DFT results

At the DFT (PBEsol) level, barium diselenide (BaSe2) [I4/mmm] shows a crystal density of 5.136 g/cm^3, an avg. NN distance r_NN of 2.708 Å, a lattice parameter along the a axis of 4.368 Å, a cell parameter along the c axis of 10.01 Å and a mean distance between the Se site and its first-shell neighbors of 2.405 Å. In experiments on BaSe2 (ThC2 type, C2/c), the density is 4.94 g/cm³ (X-ray diffraction). According to DFT (PBEsol), BaAl2NbO6 [R32] has a crystal density of 5.837 g/cm^3, an avg. NN distance r_NN of 1.979 Å, a lattice parameter along the a axis of 5.326 Å, a cell parameter along the c axis of 13.21 Å and an average nearest-neighbor distance at the 3-coordinate Nb site of 2.014 Å. According to DFT (r2SCAN), Cs4MnNi3F12 [R-3m] has a crystal density of 5.098 g/cm^3, an avg. NN distance r_NN of 2.231 Å, a lattice parameter along the a axis of 6.140 Å, a cell parameter along the c axis of 29.64 Å and an average nearest-neighbor distance at the 6-coordinate Mn site of 2.164 Å. At the DFT (PBE) level, La2MnAlO6 [R-3] shows a crystal density of 6.454 g/cm^3, an avg. NN distance r_NN of 2.036 Å, a lattice parameter along the a axis of 5.520 Å, a cell parameter along the c axis of 13.33 Å and an average nearest-neighbor distance at the 6-coordinate Al site of 1.923 Å. At the DFT (LDA) level, HgZnS2 [R3m] shows a crystal density of 6.350 g/cm^3, an avg. NN distance r_NN of 2.353 Å, a lattice parameter along the a axis of 3.916 Å, a cell parameter along the c axis of 19.50 Å and an average nearest-neighbor distance at the 4-coordinate S site of 2.417 Å. According to DFT (PBEsol), Si2Mo2CN [Cmmm] has a crystal density of 6.571 g/cm^3, an avg. NN distance r_NN of 1.966 Å, a lattice parameter along the a axis of 6.689 Å, a b lattice parameter of 7.038 Å, a cell parameter along the c axis of 2.943 Å and an average nearest-neighbor distance at the 3-coordinate Si site of 2.005 Å. At the DFT (PBEsol) level, Ta3WNbC5 [Imm2] shows a crystal density of 13.49 g/cm^3, an avg. NN distance r_NN of 2.204 Å, a lattice parameter along the a axis of 3.128 Å, a b lattice parameter of 4.419 Å, a cell parameter along the c axis of 15.66 Å and an average nearest-neighbor distance at the 6-coordinate Nb site of 2.225 Å. At the rev-vdW-DF2 level, SnCdO2 [Cm] shows a crystal density of 6.994 g/cm^3, an avg. NN distance r_NN of 2.246 Å, a lattice parameter along the a axis of 4.743 Å, a b lattice parameter of 4.639 Å, a cell parameter along the c axis of 11.38 Å and an angle β between the conventional lattice vectors a and c of 93.25 degrees. According to DFT (PBE), V2Se5 [Cmmm] has a crystal density of 4.525 g/cm^3, an avg. NN distance r_NN of 2.405 Å, a lattice parameter along the a axis of 4.912 Å, a b lattice parameter of 15.54 Å, a cell parameter along the c axis of 4.777 Å and an average nearest-neighbor distance at the 2-coordinate Se site of 2.430 Å. According to DFT (PBE), Pb2ZrNbO6 [I4mm] has a crystal density of 8.059 g/cm^3, an avg. NN distance r_NN of 2.150 Å, a lattice parameter along the a axis of 5.879 Å, a cell parameter along the c axis of 8.281 Å and an average nearest-neighbor distance at the 5-coordinate Nb site of 2.027 Å. According to DFT (PBEsol), CdSbSnI [Pmmn] has a crystal density of 6.700 g/cm^3, an avg. NN distance r_NN of 3.059 Å, a lattice parameter along the a axis of 4.155 Å, a b lattice parameter of 4.282 Å, a cell parameter along the c axis of 13.37 Å and an average nearest-neighbor distance at the 4-coordinate I site of 3.280 Å. According to DFT (PBEsol), WVSn2S8 [C2/m] has a crystal density of 4.650 g/cm^3, an avg. NN distance r_NN of 2.396 Å, a lattice parameter along the a axis of 12.29 Å, a b lattice parameter of 7.582 Å, a cell parameter along the c axis of 6.537 Å and an angle β between the conventional lattice vectors a and c of 121.3 degrees. At the DFT (PBE) level, SnGeO4 [I41/a] shows a crystal density of 6.528 g/cm^3, an avg. NN distance r_NN of 1.852 Å, a lattice parameter along the a axis of 4.860 Å, a cell parameter along the c axis of 11.00 Å and an average nearest-neighbor distance at the 8-coordinate Sn site of 2.235 Å. According to DFT (PBE), PtPdSi2 [Pmc21] has a crystal density of 9.758 g/cm^3 and an avg. NN distance r_NN of 2.447 Å. According to DFT (PBEsol), magnesium metagermanate (MgGeO3) [R32] has a crystal density of 4.966 g/cm^3, an avg. NN distance r_NN of 1.933 Å, a lattice parameter along the a axis of 5.012 Å, a cell parameter along the c axis of 13.37 Å and an average nearest-neighbor distance at the 6-coordinate Ge site of 1.928 Å. Experiment gives MgGeO3 (ilmenite, R-3) a density of 4.97 g/cm³. According to PBE+D3(BJ), Nb2SSe3 [P-3m1] has a crystal density of 6.121 g/cm^3, an avg. NN distance r_NN of 2.549 Å, a lattice parameter along the a axis of 3.398 Å, a cell parameter along the c axis of 24.68 Å and an average nearest-neighbor distance at the 6-coordinate Nb site of 2.562 Å. According to DFT (PBEsol), Zn2SeTe [R3m] has a crystal density of 5.568 g/cm^3, an avg. NN distance r_NN of 2.490 Å, a lattice parameter along the a axis of 4.144 Å, a cell parameter along the c axis of 20.29 Å and a shortest interatomic distance involving Zn of 2.437 Å. At the DFT (PBEsol) level, LaMnSi [P4/nmm] (spins alternating (100) planes) shows a crystal density of 6.083 g/cm^3 and an avg. NN distance r_NN of 2.646 Å. At the DFT (PBEsol) level, InAg3 [Fm-3m] shows a crystal density of 10.21 g/cm^3, an avg. NN distance r_NN of 2.850 Å, a lattice parameter along the a axis of 6.582 Å and an average nearest-neighbor distance at the 8-coordinate Ag site of 2.850 Å. According to rev-vdW-DF2, BaRuN2 [R3m] has a crystal density of 6.486 g/cm^3, an avg. NN distance r_NN of 2.041 Å, a lattice parameter along the a axis of 3.444 Å, a cell parameter along the c axis of 19.92 Å and an average nearest-neighbor distance at the 3-coordinate Ba site of 2.478 Å. According to DFT (PBE), MnCuTe2 [P-3m1] has a crystal density of 7.062 g/cm^3, an avg. NN distance r_NN of 2.806 Å, a lattice parameter along the a axis of 4.142 Å, a cell parameter along the c axis of 5.913 Å and an average nearest-neighbor distance at the 8-coordinate Cu site of 2.840 Å. At the DFT (PBEsol) level, Ruddlesden-Popper Sr2ZrO4 [I4/mmm] shows a crystal density of 5.129 g/cm^3, an avg. NN distance r_NN of 2.160 Å, a lattice parameter along the a axis of 4.108 Å, a cell parameter along the c axis of 12.68 Å and an average nearest-neighbor distance at the 6-coordinate Zr site of 2.069 Å. According to DFT (PBEsol), Ga2AlAs3 [P3m1] (remark: doubtful) has a crystal density of 4.752 g/cm^3. At the DFT (PBEsol) level, B1 hafnium carbide (+1% biaxial strain in the (001) plane) shows a crystal density of 12.75 g/cm^3, an avg. NN distance r_NN of 2.293 Å, a distance from hafnium to the closest atom in its first coordination shell of 2.293 Å, a largest Hf–ligand distance in the first coordination shell of 2.325 Å and a strain component in the direction normal to (001) of -0.390 %. In experiments on unstrained HfC (fcc, Fm-3m), the density is 12.76 g/cm³. According to DFT (PBEsol), Cu3Au-type TiZn3 has a crystal density of 7.108 g/cm^3, an avg. NN distance r_NN of 2.721 Å, a lattice parameter along the a axis of 3.849 Å and an average nearest-neighbor distance at the 12-coordinate Zn site of 2.721 Å. In experiments on it, a = 3.932 Å (diffraction). According to DFT (r2SCAN), hawleyite (cadmium sulfide) has a crystal density of 4.712 g/cm^3, an avg. NN distance r_NN of 2.548 Å, a lattice parameter along the a axis of 5.884 Å and an average nearest-neighbor distance at the 4-coordinate S site of 2.548 Å. In experiments on it, the density is 4.82 g/cm³ (cubic) and a = 5.82 Å (cubic, X-ray diffraction). At the DFT (PBE) level, TiWTe8 [P422] shows a crystal density of 6.980 g/cm^3, an avg. NN distance r_NN of 2.849 Å, a lattice parameter along the a axis of 6.571 Å, a cell parameter along the c axis of 6.901 Å and an average nearest-neighbor distance at the 8-coordinate Ti site of 2.890 Å. According to DFT (r2SCAN), calcium selenogallate (CaGa2Se4) [I-4] has a crystal density of 4.399 g/cm^3, an avg. NN distance r_NN of 2.484 Å, a lattice parameter along the a axis of 6.608 Å, a cell parameter along the c axis of 8.565 Å and an average nearest-neighbor distance at the 4-coordinate Ca site of 2.968 Å. In experiments on CaGa2Se4 (BaIn2Se4 type, Fddd), the density is 4.68 g/cm³ (directly measured density). According to DFT (PBE), BiAl3O6 [Cm] has a crystal density of 5.295 g/cm^3, an avg. NN distance r_NN of 1.880 Å, a lattice parameter along the a axis of 14.75 Å, a b lattice parameter of 2.978 Å, a cell parameter along the c axis of 5.842 Å and an angle β between the conventional lattice vectors a and c of 109.4 degrees. According to DFT (PBE), NiZn2Te3 [Imm2] has a crystal density of 5.783 g/cm^3, an avg. NN distance r_NN of 2.555 Å, a lattice parameter along the a axis of 4.263 Å, a b lattice parameter of 12.94 Å, a cell parameter along the c axis of 5.957 Å and an average nearest-neighbor distance at the 4-coordinate Ni site of 2.499 Å. At the DFT (PBE) level, NiFe [P4/nmm] (started as Cmme) shows a crystal density of 8.423 g/cm^3, an avg. NN distance r_NN of 2.488 Å, a lattice parameter along the a axis of 2.488 Å, a cell parameter along the c axis of 7.295 Å and a shortest interatomic distance involving Ni of 2.488 Å. As measured, NiFe (tetrataenite, P4/mmm) has a density of 8.275 g/cm³ (calculated from cell). At the DFT (PBEsol) level, ZnNi2O4 spinel shows a crystal density of 6.035 g/cm^3, an avg. NN distance r_NN of 1.939 Å, a lattice parameter along the a axis of 8.159 Å and a shortest interatomic distance involving Ni of 1.936 Å.